LaScO3 in P-6m2, at 1.5 GPa
functional: vdW-DF-C09
V/N: 18 Å^3/atom
experiment: LaScO3 (Pnma) at ambient pressure: volume 13.31 Å³/atom (diffraction)

face-centered cubic platinum, at 5 GPa
functional: GFN1-xTB (tight binding)
V/N: 17 Å^3/atom
experiment: Pt (Fm-3m) at ambient pressure: volume 15.08 Å³/atom (diffraction)

AuInBi in P4/nmm
functional: SevenNet-0 (machine-learned potential)
V/N: 28 Å^3/atom

RuRh$_3$ in Pm$\bar{3}$m
functional: SCAN
V/N: 13 Å^3/atom

Na$_3$AgBr$_4$ in Pm$\bar{3}$m
functional: PBE
V/N: 27 Å^3/atom

ScInGaN$_3$ in P3m1
functional: BLYP
V/N: 12 Å^3/atom

L12 ZnPt$_3$ in Pm$\bar{3}$m
functional: optB88-vdW
V/N: 15 Å^3/atom
experiment: volume 14.75 Å³/atom (diffraction)

Ti$_3$AlC in Pm$\bar{3}$m
functional: PET-OMat-S (machine-learned potential)
V/N: 15 Å^3/atom

WTaC$_2$ in Imm2
functional: r2SCAN
V/N: 11 Å^3/atom

BP in P63/mmc
functional: MS2
V/N: 10 Å^3/atom
experiment: BP (F-43m): volume 11.68 Å³/atom (diffraction)

γ-titanium aluminide in P4/mmm
functional: r2SCAN
V/N: 16 Å^3/atom

bcc molybdenum
functional: PBE
V/N: 16 Å^3/atom
experiment: volume 15.58 Å³/atom (diffraction)

hexagonal gallium(III) nitride, at 12 GPa
functional: PBEsol
V/N: 11 Å^3/atom
experiment: GaN (P63mc) at ambient pressure: volume 11.52 Å³/atom (diffraction)

ZnTe (zinc telluride) in R3m
functional: r2SCAN
V/N: 28 Å^3/atom
experiment: ZnTe (F-43m): volume 28.22 Å³/atom (diffraction)

ScAlN$_2$ in R3m
functional: PET-OMat-S+D3(BJ) (machine-learned potential)
V/N: 12 Å^3/atom

ZrTaC2 in P-6m2
functional: PBEsol
V/N: 12 Å^3/atom

CrSi$_2$ (chromium disilicide) in P6$_4$22
functional: r2SCAN
V/N: 12 Å^3/atom
experiment: volume 12.02 Å³/atom (diffraction)

NiRu$_2$Al$_3$ in P$\bar{3}$m1
functional: LDA
V/N: 12 Å^3/atom

Li$_2$CN$_2$ (lithium carbodiimide) in I4/mmm, -3% biaxial strain in the (001) plane
functional: LDA
V/N: 11 Å^3/atom
experiment: unstrained Li2CN2 (I4/mmm): volume 11.78 Å³/atom (diffraction)

Sc$_2$AlN$_3$ in I4/mmm, +1.5% uniaxial strain along [001]
functional: PET-OMAD-S (machine-learned potential)
V/N: 10 Å^3/atom

In$_3$NP$_2$ in P3m1
functional: SevenNet-0 (machine-learned potential)
V/N: 23 Å^3/atom

3R-calcium disilicide
functional: r2SCAN
V/N: 22 Å^3/atom
experiment: CaSi2 (P-3m1): volume 22.25 Å³/atom (diffraction)

ScAl$_2$N$_3$ in I$\bar{4}$m2
functional: r2SCAN
V/N: 12 Å^3/atom

BaAlGeH in P3m1
functional: LDA
V/N: 20 Å^3/atom
experiment: volume 21.32 Å³/atom (300 K, diffraction)

rock-salt strontia, at 9 GPa
functional: rigid-ion Morse (force field)
V/N: 16 Å^3/atom
experiment: SrO (Fm-3m) at ambient pressure: volume 17.01 Å³/atom (diffraction)

B1 hafnium mononitride
functional: r2SCAN
V/N: 12 Å^3/atom
experiment: volume 11.53 Å³/atom (diffraction)

beta-beryllia
functional: PBEsol
V/N: 7 Å^3/atom
experiment: volume 6.97 Å³/atom (diffraction)

AlB2-type YB2 in P6/mmm, at 12 GPa
functional: PBEsol
V/N: 11 Å^3/atom
experiment: YB2 (P6/mmm) at ambient pressure: volume 12.12 Å³/atom (diffraction)

rock-salt YSb in Fm-3m
functional: r2SCAN
V/N: 30 Å^3/atom
experiment: volume 29.28 Å³/atom (diffraction)

Ni3CdN in Pm-3m, +2% biaxial strain in the (001) plane
functional: PBE
V/N: 12 Å^3/atom
experiment: unstrained Ni3CdN (Pm-3m): volume 11.40 Å³/atom (diffraction)

zinc-blende GaP in F-43m, -1.5% biaxial strain in the (001) plane
functional: PBEsol
V/N: 20 Å^3/atom
experiment: unstrained GaP (F-43m): volume 20.24 Å³/atom (diffraction)

InAlP$_2$ in P3m1
functional: PET-OMAD-S (machine-learned potential)
V/N: 23 Å^3/atom